{"formula": "ZrNb2ReS8", "sg": "P3m1", "case": "-0.8% isotropic strain within the (0001) plane", "xc": "HISS", "calculated energy band gap [eV]": 0.00}
{"formula": "vanadium(IV) sulfide (VS2)", "sg": "R-3m", "xc": "rVV10", "calculated energy band gap [eV]": 0.00}
{"formula": "BaAgIn6", "sg": "P4/mmm", "xc": "hybrid DFT (HSE06)", "calculated energy band gap [eV]": 0.00}
{"formula": "Mg2NiAg", "sg": "P4/mmm", "xc": "WC", "calculated energy band gap [eV]": 0.00}
{"formula": "ScAsS3Se", "sg": "P1", "case": "on the lattice of GaAsS3Se", "xc": "hybrid DFT (HSE06)", "calculated energy band gap [eV]": 2.02}
{"formula": "lanthanum scandium oxide (LaScO3)", "sg": "P21/m", "xc": "hybrid DFT (HSE06)", "calculated energy band gap [eV]": 5.33, "experiment": "LaScO3 (Pnma): band gap 6.0 eV (onset of optical conductivity)"}
{"formula": "MoNiAl", "sg": "Imma", "xc": "optB86b-vdW", "calculated energy band gap [eV]": 0.00}
{"formula": "IrTeBr", "sg": "P3m1", "case": "lattice fixed to that of IrTeCl", "xc": "r2SCAN+D3(BJ)", "calculated energy band gap [eV]": 1.14}